- InAlAsSb (space group Pmm2), on the lattice of InAlPSb: GGA-PBE lowest q = 0 optical phonon frequency ν_opt (minus sign if imaginary) 49.62 cm^-1
- WS₂ (space group P6₃/mmc), at p = 2 GPa: PBE+D3(BJ) (remark: without LO-TO splitting) top zone-centre optical mode 444 cm^-1; vs experiment: WS2 (P63/mmc) at ambient pressure: highest zone-centre phonon 438.3 cm⁻¹ (powder, 300 K, infrared reflectance)
- Pt₂NiGe₂ (space group Amm2): GGA-PBE mean density of states in a window of roughly ±0.2 eV centred on E_F 0.432 states/eV per atom
- SbFeO3 (space group R3c): PBE+U magnetic moment 0.00 μB per atom
- YHfFe₄ (space group F4̄3m): GGA-PBE mean density of states in a window of roughly ±0.2 eV centred on E_F 0.688 states/eV per atom, DOS spin polarization near E_F 13.63 %, largest local magnetic moment (spin contribution) 1.837 μB
- K2Co2O3F2 (space group Cm): r²SCAN magnetic moment 0.00 μB per atom
- GaAlN₂ (space group P3m1): HSE06@PBE calculated VBM–CBM gap 3.97 eV
- Ta₂O₅ (space group Cmmm), ε_biax = +1.6% in the (001) plane: LDA cell parameter a 3.883 Å, b 13.16 Å, c-axis length 3.842 Å, density 7.478 g/cm³, average nearest-neighbor distance 1.947 Å, shortest bond length from O to its first coordination sphere 1.922 Å; vs experiment: unstrained Ta2O5 (phase not stated): density 8.2 g/cm³ (printed as specific gravity)
- PbZnSeTe (space group R3m): TPSS (remark: doubtful: it includes the strain energy of another functional's geometry) formation enthalpy -0.34 eV/atom
- Ta₃Nb₂C₅ (space group R3̄m): GGA-PBEsol cell parameter a 3.141 Å, c-axis length 38.54 Å, density 11.93 g/cm³, average nearest-neighbor distance 2.219 Å, shortest bond length from Nb to its first coordination sphere 2.221 Å, maximum first-shell bond length around niobium 2.232 Å
- SrCaTi2O6 (space group Fm-3m): GGA-PBEsol (remark: doubtful) reciprocal of the direction-averaged inverse hole effective mass 1.126 m0
- MgPb2TeO6 (space group Fm-3m), +1.5% biaxial strain in the (001) plane: AM05 conduction-band effective mass 0.47 m0
- BiSbS₃, free-standing 2D crystal, +2.4% in-plane biaxial strain: PET-OMat-S (machine-learned potential) (remark: without LO-TO splitting) top zone-centre optical mode 246 cm^-1
- TiSn₄S₉Se (space group P3m1): SevenNet-0 (machine-learned potential) (remark: doubtful: it includes the strain energy of another functional's geometry) formation enthalpy -0.52 eV/atom
- WMoN₂ (space group P3̄m1): rSCAN mean density of states in a window of roughly ±0.2 eV centred on E_F 0.434 states/eV per atom, average electron speed at the Fermi level 7.432 10⁵ m/s
- LaBiFe2O6 (space group P4/mmm): WC mean density of states in a window of roughly ±0.2 eV centred on E_F 0.506 states/eV per atom, DOS spin polarization near E_F -67.29 %, largest local magnetic moment (spin contribution) 2.378 μB
- VNb₃N₄ (space group R3̄m), at p = 16 GPa: GGA-PBE atomic volume 9.8 A^3/atom
- InPO₃ (space group R3m), -0.75% axial strain in the [112̄0] direction: optB88-vdW calculated VBM–CBM gap 0.90 eV
- BaSrTi2O6 (space group Imm2), -1.5% biaxial strain in the (001) plane: GGA-PBEsol maximum first-shell bond length around barium 2.888 Å, strain along the (001) plane normal 0.954 %
- Mo₂AsP (space group P6̄m2): MACE-MPA-0 (machine-learned potential) VRH shear modulus G 127.9 GPa, Young's modulus (Voigt–Reuss–Hill average) 320.3 GPa, stiffness matrix element C11 346.5 GPa, stiffness matrix element C12 101.9 GPa, stiffness matrix element C13 159.5 GPa, stiffness matrix element C33 439.9 GPa
- InGaS₂, free-standing 2D crystal, constrained to the InGaSe₂ lattice: PW91 E_vac − E_CBM 5.10 eV
- MgZnO₂ (space group P4̄m2), ε_biax = -0.75% in the (001) plane: HSE06@PBE calculated minimum direct band gap 3.604 eV; vs experiment: MgZnO2 (alloy, P63mc): band gap 4.5 eV (film)
- SiGe (space group R3m): r²SCAN atomic volume 21.4 A^3/atom
- Ga₇AlP₃As₅ (space group Pm), ε_biax = +2% in the (001) plane: GGA-PBE reciprocal of the direction-averaged inverse hole effective mass 0.135 m0